Calculated properties

## V2SiO4 in Pmma, orthorhombic
r2SCAN+U results
magnetic moment: 0.00 μB/atom

## NH4MnAs3S6 in R3
DFT-r2SCAN results
calculated band gap: 2.06 eV
experiment: band gap 2.08 eV (optical absorption edge)

## Ba2Mn2BiAs3 in Imm2
DFT-r2SCAN results
magnetic moment: 0.00 μB/atom

## ZnMnBr4 in R-3m
r2SCAN+U+rVV10 results
E_f: -1.11 eV per atom

## Na3Fe2O4 in C222_1, orthorhombic
DFT-r2SCAN results
stabilization energy of the lowest collinear or noncollinear state relative to the ferromagnet: 190 meV per magnetic atom

## LuZrNi2H6 in Amm2
DFT-r2SCAN results
shear modulus: 71 GPa
E: 181 GPa

## K3Mn2P2F in P4/nmm
DFT-r2SCAN results
theoretical density: 2.88 g/cm³
formation energy with respect to competing phases: 70 meV atom⁻¹
E_coh per atom: 3.27 eV per atom

## LuBiF6 in P-6m2, hexagonal
DFT-r2SCAN results
E_f: -3.41 eV per atom

## LiCa in Pm-3m, cubic
DFT-r2SCAN results
E_f: 0.00 eV per atom

## tetragonal double perovskite barium yttrium tantalate
r2SCANh results
calculated E_g (direct): 4.94 eV
theoretical density: 7.09 g/cm³
formation energy with respect to competing phases: -87 meV atom⁻¹
experiment: Ba2YTaO6 (Fm-3m): band gap 4.6 eV (powder, diffuse reflectance)

## Li2CaGeO4 (lithium calcium germanate) in I-42m, tetragonal
DFT-PBE results
calculated E_g (direct): 4.24 eV

## Li2NiCoO4 in P-1, triclinic
DFT-r2SCAN results
calculated band gap: 0.00 eV

## La2PI in R-3m
r2SCAN+rVV10 results
E_f: -1.69 eV per atom

## NaSn2Cl5 in I4/mcm, tetragonal
r2SCAN+rVV10 results
cell volume per atom: 25.5 Å3/atom

## Rb3Mn2F9 in C2, monoclinic, bands: r2scan
DFT-r2SCAN results
frontier d-band width W: 2.33 eV
largest transfer integral within the frontier d-band manifold: 0.164 eV
variation in orbital energy among the frontier d orbitals: 1.84 eV

## Na3Au(CO3)2 in C2/m, monoclinic
DFT-r2SCAN results
calculated E_g (direct): 1.66 eV